Simulation summary

Ag2ZrSeS2 (C2/m) was studied in HSE, where its calculated lowest direct bandgap equals 1.79 eV and its bandgap calculated with spin–orbit coupling (SOC) equals 1.66 eV.
orthorhombic WSr2O5 (Pnma, orthorhombic) was studied in GW (G₀W₀@r²SCAN), where its calculated lowest direct bandgap equals 4.90 eV, its Z factor at the valence band edge equals 0.76, its renormalisation factor Z at the conduction-band minimum equals 0.80, its bandgap calculated with spin–orbit coupling (SOC) equals 4.86 eV and its calculated SOC-corrected minimum direct gap equals 4.87 eV. Experimentally, WSr2O5 (Pna21) has a band gap of 4.0 eV (powder, UV-vis diffuse reflectance).
Within HSE, rhombohedral Na3PO4·3H2O (R3, rhombohedral) is found to have a calculated lowest direct bandgap of 6.78 eV and a bandgap calculated with spin–orbit coupling (SOC) of 6.59 eV.
Within r²SCAN+rVV10, monoclinic C2H8Co2O8P2 (P21/c, monoclinic) is found to have a calculated lowest direct bandgap of 1.71 eV.
rhombohedral Dy3Tb5N8 (R-3m, rhombohedral) was studied in HSE (remark: 4f levels left out), where its calculated lowest direct bandgap equals 0.81 eV.
Within HSE, C14H14Cl2CuN2O (P21) is found to have a calculated lowest direct bandgap of 3.31 eV.
monoclinic TiAcO2N (P21, monoclinic) was studied in r²SCAN, where its calculated lowest direct bandgap equals 1.29 eV and its bandgap calculated with spin–orbit coupling (SOC) equals 1.28 eV.
cubic MoAg2O4 (Fd-3m, cubic) was studied in HSE, where its calculated lowest direct bandgap equals 3.60 eV and its bandgap calculated with spin–orbit coupling (SOC) equals 3.52 eV. Experimentally, it has an optical gap of 3.38 eV (the highest of five samples, the lowest being 3.30 eV, at an unstated temperature, by diffuse reflectance, on a powder).